First-principles data

formula & symmetry & system & experimental value & theory & remark & result \\
\hline
Ba$_2$MnVO$_6$ & #225 & at 10 GPa & - & DFT (r2SCAN) & doubtful & lattice constant a 7.702 Å; calculated density 6.928 g cm⁻³; mean nearest-neighbour distance 2.085 Å; average distance from the V site to its 6 nearest neighbors 1.925 Å \\
Sr$_2$Zn$_3$Ga$_4$Si & #115 & -1.6% biaxial strain in the (001) plane & - & DFT (r2SCAN) & - & lattice constant a 4.251 Å; lattice parameter c 10.90 Å; calculated density 5.717 g cm⁻³; mean nearest-neighbour distance 2.695 Å; minimum first-shell distance around Ga 2.530 Å; first-shell Ga bond distance (max.) 2.580 Å \\
CdHg$_3$MgSe$_5$ & #44 & at 3 GPa & - & DFT (r2SCAN) & - & lattice constant a 4.284 Å; unit-cell parameter b 4.284 Å; lattice parameter c 29.75 Å; calculated density 6.892 g cm⁻³; mean nearest-neighbour distance 2.595 Å; minimum first-shell distance around Cd 2.612 Å \\
Na$_2$MgGeS$_4$ & #121 & - & - & DFT (PBEsol) & - & lattice constant a 7.148 Å; lattice parameter c 6.285 Å; calculated density 2.804 g cm⁻³; mean nearest-neighbour distance 2.452 Å \\
MgZn$_4$S$_3$Te$_2$ & #160 & - & - & DFT (r2SCAN) & - & lattice constant a 4.041 Å; lattice parameter c 50.38 Å; calculated density 4.455 g cm⁻³; mean nearest-neighbour distance 2.427 Å \\
Mg$_2$Cd$_3$ZnS$_6$ & #10 & - & - & DFT (r2SCAN) & - & lattice constant a 6.575 Å; unit-cell parameter b 3.779 Å; lattice parameter c 9.305 Å; calculated density 4.622 g cm⁻³; mean nearest-neighbour distance 2.543 Å; cell angle beta (conventional cell) 90.48 ° \\
Ta$_2$W$_3$N$_5$ & #38 & - & - & DFT (r2SCAN) & - & lattice constant a 2.888 Å; unit-cell parameter b 2.890 Å; lattice parameter c 25.09 Å; calculated density 15.60 g cm⁻³; mean nearest-neighbour distance 2.200 Å; minimum first-shell distance around W 2.186 Å \\
GaAlN2 & Cm & - & - & DFT (r2SCAN) & - & lattice constant a 11.55 Å; unit-cell parameter b 3.147 Å; lattice parameter c 5.445 Å; calculated density 4.746 g cm⁻³; mean nearest-neighbour distance 1.902 Å; cell angle beta (conventional cell) 118.1 ° \\
Co$_2$Cu$_5$Ni$_5$ & #12 & +1.5% biaxial strain in the (001) plane & - & DFT (r2SCAN) & - & lattice constant a 10.77 Å; unit-cell parameter b 3.502 Å; lattice parameter c 7.916 Å; calculated density 9.118 g cm⁻³; mean nearest-neighbour distance 2.468 Å; minimum first-shell distance around Cu 2.466 Å \\
SiHBr3 & P63 & at 4 GPa & - & HSE06+D3 & - & lattice constant a 6.734 Å; lattice parameter c 5.969 Å; calculated density 3.809 g cm⁻³; mean nearest-neighbour distance 1.891 Å; minimum first-shell distance around Si 1.455 Å; first-shell Si bond distance (max.) 1.455 Å \\
TaSi$_2$C$_3$ & #156 & at 6 GPa & - & DFT (r2SCAN) & - & lattice constant a 3.133 Å; lattice parameter c 15.94 Å; calculated density 6.694 g cm⁻³; mean nearest-neighbour distance 1.923 Å \\
LaIn$_2$BiSe$_4$ & #10 & - & - & DFT (r2SCAN) & - & lattice constant a 7.486 Å; unit-cell parameter b 4.328 Å; lattice parameter c 7.961 Å; calculated density 6.063 g cm⁻³; mean nearest-neighbour distance 3.061 Å; cell angle beta (conventional cell) 108.4 ° \\
AgNiIn$_2$ & #156 & at 8 GPa & - & DFT (r2SCAN) & - & lattice constant a 3.070 Å; lattice parameter c 8.602 Å; calculated density 9.371 g cm⁻³; mean nearest-neighbour distance 2.645 Å; minimum first-shell distance around Ni 2.546 Å; first-shell Ni bond distance (max.) 2.600 Å \\
Pb$_4$SnSTe$_4$ & #139 & -2.4% uniaxial strain along [001] & - & hybrid DFT (HSE06) & - & lattice constant a 4.542 Å; lattice parameter c 31.09 Å; calculated density 7.718 g cm⁻³; mean nearest-neighbour distance 3.044 Å; minimum first-shell distance around Sn 3.057 Å; first-shell Sn bond distance (max.) 3.211 Å \\
CrRh$_2$Sn & #139 & - & a = 4.09, c = 7.16 Å & DFT (PBEsol) & - & lattice constant a 4.032 Å; lattice parameter c 7.244 Å; calculated density 10.62 g cm⁻³; mean nearest-neighbour distance 2.710 Å \\
C$_{14}$H$_{12}$O$_8$S$_4$ & #2 & at 4.5 GPa & C14H12O8S4 (P-1): a = 6.867, b = 7.878, c = 8.434 Å (single crystal, 100 K, single-crystal X-ray diffraction, on the paper's own axes) & r²SCAN+D3(BJ) & - & lattice constant a 6.637 Å; unit-cell parameter b 6.626 Å; lattice parameter c 8.255 Å; calculated density 2.134 g cm⁻³; mean nearest-neighbour distance 1.247 Å; minimum first-shell distance around S 1.731 Å \\
Tl$_2$Cu$_2$ZrSe$_4$ & #12 & -1% biaxial strain in the (001) plane & - & hybrid DFT (HSE06) & - & lattice constant a 14.29 Å; unit-cell parameter b 3.900 Å; lattice parameter c 8.023 Å; calculated density 7.383 g cm⁻³; mean nearest-neighbour distance 2.639 Å; minimum first-shell distance around Se 2.429 Å \\
scheelite-type BaWO4 & I41/a & - & a = 5.613, c = 12.72 Å (tetragonal), density 6.4 g/cm³ (tetragonal) & hybrid DFT (HSE06) & - & lattice constant a 5.659 Å; lattice parameter c 12.72 Å; calculated density 6.281 g cm⁻³; mean nearest-neighbour distance 1.945 Å \\
LaYAl$_2$O$_6$ & #44 & -0.8% uniaxial strain along [100] & - & DFT (r2SCAN) & - & lattice constant a 5.254 Å; unit-cell parameter b 7.500 Å; lattice parameter c 5.323 Å; calculated density 5.981 g cm⁻³; mean nearest-neighbour distance 1.980 Å; minimum first-shell distance around Al 1.886 Å \\
Cr$_5$Ir & #123 & -1.5% biaxial strain in the (001) plane & - & DFT (PBEsol) & - & lattice constant a 2.774 Å; lattice parameter c 8.976 Å; calculated density 10.87 g cm⁻³; mean nearest-neighbour distance 2.430 Å; minimum first-shell distance around Cr 2.390 Å; first-shell Cr bond distance (max.) 2.774 Å \\
ScNiGa$_5$ & #123 & - & - & DFT (PBEsol) & - & lattice constant a 4.119 Å; lattice parameter c 6.495 Å; calculated density 6.815 g cm⁻³; mean nearest-neighbour distance 2.551 Å \\
Sc4NiPt2Pd & R-3m & - & - & DFT (r2SCAN) & - & lattice constant a 4.609 Å; lattice parameter c 22.58 Å; calculated density 8.814 g cm⁻³; mean nearest-neighbour distance 2.779 Å \\
C15 ZrW$_2$ & - & - & a = 7.63 Å (C15), density 14.31 g/cm³ (Cu2Mg type) & DFT (r2SCAN) & - & lattice constant a 7.636 Å; calculated density 13.69 g cm⁻³; mean nearest-neighbour distance 2.855 Å \\
Hf3ZrO8 & R-3m & at 15 GPa & - & DFT (r2SCAN) & - & lattice constant a 3.511 Å; lattice parameter c 34.40 Å; calculated density 10.24 g cm⁻³; mean nearest-neighbour distance 2.143 Å \\
Mg$_2$BeHg$_9$S$_6$Te$_6$ & #8 & - & - & DFT (r2SCAN) & - & lattice constant a 7.560 Å; unit-cell parameter b 13.08 Å; lattice parameter c 14.33 Å; calculated density 6.716 g cm⁻³; mean nearest-neighbour distance 2.523 Å; cell angle beta (conventional cell) 100.1 ° \\
In5C3N & P63mc & - & - & DFT (r2SCAN) & - & lattice constant a 3.708 Å; lattice parameter c 25.34 Å; calculated density 6.872 g cm⁻³; mean nearest-neighbour distance 2.197 Å; minimum first-shell distance around In 2.137 Å; first-shell In bond distance (max.) 2.473 Å \\
β-ZrSi & #63 & -1% uniaxial strain along [001] & ZrSi (Cmcm): a = 3.764, b = 9.917, c = 3.748 Å (diffraction, on the paper's own axes); unstrained ZrSi (B27 orthorhombic, Pnma): density 5.56 g/cm³ & DFT (r2SCAN) & - & lattice constant a 3.792 Å; unit-cell parameter b 9.955 Å; lattice parameter c 3.718 Å; calculated density 5.646 g cm⁻³; mean nearest-neighbour distance 2.583 Å; minimum first-shell distance around Si 2.428 Å \\
brownmillerite-type Ca$_2$Al$_2$O$_5$ & - & at 8 GPa & Ca2Al2O5 (Ima2): a = 14.469 Å (powder, Rietveld refinement, on the paper's own axes); Ca2Al2O5 (orthorhombic, Ima2) at ambient pressure: density 3480 kg/m³, or 3.48 g/cm³ (prepared at 2500 MPa, X-ray density) & hybrid DFT (HSE06) & - & lattice constant a 14.18 Å; unit-cell parameter b 5.329 Å; lattice parameter c 5.145 Å; calculated density 3.657 g cm⁻³; mean nearest-neighbour distance 1.896 Å; minimum first-shell distance around O 1.729 Å \\
Fe$_3$B$_2$ & #127 & at 3 GPa & - & DFT (PBEsol) & - & lattice constant a 5.417 Å; calculated density 7.587 g cm⁻³; mean nearest-neighbour distance 2.024 Å; minimum first-shell distance around Fe 2.131 Å; first-shell Fe bond distance (max.) 2.156 Å; (V − V$_0$)/V$_0$ -1.120 % \\
Ag3AsS3Te & R3m & - & - & DFT (PBEsol) & - & lattice constant a 9.293 Å; lattice parameter c 10.30 Å; calculated density 4.025 g cm⁻³; mean nearest-neighbour distance 2.387 Å \\
NbTiMoS$_6$ & #156 & -2% biaxial strain in the (0001) plane & - & r²SCAN+D3(BJ) & - & lattice constant a 3.211 Å; lattice parameter c 18.22 Å; calculated density 4.382 g cm⁻³; mean nearest-neighbour distance 2.416 Å; minimum first-shell distance around Ti 2.397 Å; first-shell Ti bond distance (max.) 2.399 Å \\
W$_7$Co$_6$ & #166 & +2.4% biaxial strain in the (10-10) plane & - & DFT (r2SCAN) & - & lattice constant a 4.728 Å; lattice parameter c 26.36 Å; calculated density 15.68 g cm⁻³; mean nearest-neighbour distance 2.480 Å; minimum first-shell distance around Co 2.321 Å; first-shell Co bond distance (max.) 2.988 Å \\